Simulation summary

scheelite-type NaO$_{4}$I (I4$_{1}$/a, No. 88) by DFT-PBEsol => volume per atom 13.9 Å3/atom [expt.: volume 14.18 Å³/atom (diffraction)]
PbZn$_{4}$S$_{5}$ (R3m, No. 160) by DFT-PBE => conduction-band effective mass 0.97 mₑ
NbZrS$_{2}$Te$_{2}$ (P$\bar{6}$m2, No. 187) by r2SCAN+rVV10 => density of states N(E) averaged over approximately E$_{F}$ ± 0.2 eV 0.823 states/eV per atom
WMoS4, sheet by DFT-PBEsol => average nearest-neighbor distance 2.402 Å, thickness between the outermost atoms 3.462 Å, unit-cell edge length a 3.144 Å, b-axis lattice constant 5.658 Å, mean distance between the sulfur site and the 3 closest atoms 2.427 Å
ordered TiSi$_{0.5}$Ge$_{0.5}$ (C2/m, No. 12), +3.6% shear strain between [001] and [010] by DFT (LDA) => density of states N(E) averaged over approximately E$_{F}$ ± 0.2 eV 0.559 states/eV per atom, Fermi-surface average of v$_{F}$ 3.777 10⁵ m/s, strain energy 2.646 meV atom⁻¹, shear stress component 1.792 GPa
PbReS2Se2 (P3m1), at 1.5 GPa by rev-vdW-DF2 => density of states N(E) averaged over approximately E$_{F}$ ± 0.2 eV 0.848 states/eV per atom
SiSe$_{2}$ (Pa$\bar{3}$, No. 205) by PBEsol+D3 => density of states N(E) averaged over approximately E$_{F}$ ± 0.4 eV 0.401 states/eV per atom, energy per atom referenced to the Ibam structure 281.6 meV atom⁻¹
ScN (P6$_{3}$mc, No. 186), on the lattice of InN by DFT-PBE => elastic stiffness c33 119.5 GPa, elastic stiffness c44 57.23 GPa, Poisson's ratio ν$_{H}$ in the Hill approximation 0.257, isotropic aggregate V$_{P}$ 7.201 km/s, isotropic aggregate V$_{S}$ 4.117 km/s, θ$_{D}$ from the mean sound velocity 539.4 K [expt.: unstrained ScN (Fm-3m): Debye temperature 721 K]
KNaMgF$_{4}$ (I4mm, No. 107), -3.6% biaxial strain in the (001) plane by DFT-PBEsol (remark: doubtful) => hole effective mass m$_{h}$* harmonically averaged over directions 3.755 mₑ
LiFeNbO4 (Imma) by DFT-PBE => magnetization M 0.57 Bohr magnetons per atom
In$_{2}$GaAlO$_{6}$ (P$\bar{6}$m2, No. 187) by DFT-PBE => unit-cell edge length a 3.324 Å, lattice constant c 12.10 Å, density 6.054 g/cm³, average nearest-neighbor distance 1.984 Å, d$_{min}$(In–first shell) 2.202 Å, first-shell In bond distance (max.) 2.203 Å
Au (I4/mmm, No. 139) by DFT-r2SCAN => volume per atom 18.0 Å3/atom [expt.: Au (Fm-3m): volume 16.96 Å³/atom (diffraction)]
L12 Fe$_{3}$Pd (Pm$\bar{3}$m, No. 221) by DFT-PBEsol => volume per atom 12.3 Å3/atom [expt.: volume 13.91 Å³/atom (diffraction)]
W$_{3}$Al (Pm$\bar{3}$n, No. 223) by DFT (LDA) => volume per atom 14.9 Å3/atom
Ti$_{3}$AlC$_{2}$ MAX phase, -1% biaxial strain in the (0001) plane by DFT-r2SCAN => unit-cell edge length a 3.041 Å, lattice constant c 18.72 Å, density 4.309 g/cm³, average nearest-neighbor distance 2.223 Å, d$_{min}$(Al–first shell) 2.889 Å, first-shell Al bond distance (max.) 3.041 Å [expt.: unstrained Ti3AlC2 (hexagonal MAX phase (312), P63/mmc): a = 3.072 Å (synchrotron powder XRD); unstrained Ti3AlC2 (hexagonal MAX phase, P63/mmc): density 4.25 g/cm³ (theoretical density)]
HgNiO2 (R-3m), on the lattice of CdNiO2 by DFT-PBEsol => density of states N(E) averaged over approximately E$_{F}$ ± 0.4 eV 0.522 states/eV per atom, highest spin magnetic moment among all atomic sites 0.418 μB
Heusler MnFe$_{2}$Al by DFT-PBEsol (remark: not the ground state) => E$_{f}$ -0.20 eV/atom
Mo$_{2}$Ta$_{2}$CN$_{3}$ (P3m1, No. 156) by DFT-r2SCAN => density of states N(E) averaged over approximately E$_{F}$ ± 0.2 eV 0.291 states/eV per atom
IrPtSi$_{2}$ (Pmn2$_{1}$, No. 31), -0.75% uniaxial strain along [010] by DFT-PBEsol => density of states N(E) averaged over approximately E$_{F}$ ± 0.2 eV 0.128 states/eV per atom, strain energy 0.989 meV atom⁻¹, stress along the uniaxial loading direction (positive for tension) -2.920 GPa
Ag$_{3}$In$_{3}$BiSb (Pmm2, No. 25) by DFT-PBE (remark: doubtful: it includes the strain energy of another functional's geometry) => E$_{f}$ 0.10 eV/atom
PtNiGe$_{2}$ (Pmn2$_{1}$, No. 31), -0.5% biaxial strain in the (001) plane by DFT-r2SCAN => density of states N(E) averaged over approximately E$_{F}$ ± 0.2 eV 0.330 states/eV per atom, strain energy 0.566 meV atom⁻¹, average in-plane normal stress (+ tensile, − compressive) -1.110 GPa
cubic CsSnBr$_{3}$ (Pm$\bar{3}$m, No. 221) by DFT-PBEsol => bulk elastic modulus 23 GPa
Ru$_{3}$Co$_{2}$Ni (P$\bar{3}$m1, No. 164), on the lattice of Fe3Co2Ni by DFT-PBE => average nearest-neighbor distance 2.378 Å, mean distance between the ruthenium site and the 8 closest atoms 2.490 Å
Ba$_{2}$Sn$_{3}$ (Immm, No. 71) by DFT-r2SCAN => density of states N(E) averaged over approximately E$_{F}$ ± 0.2 eV 0.496 states/eV per atom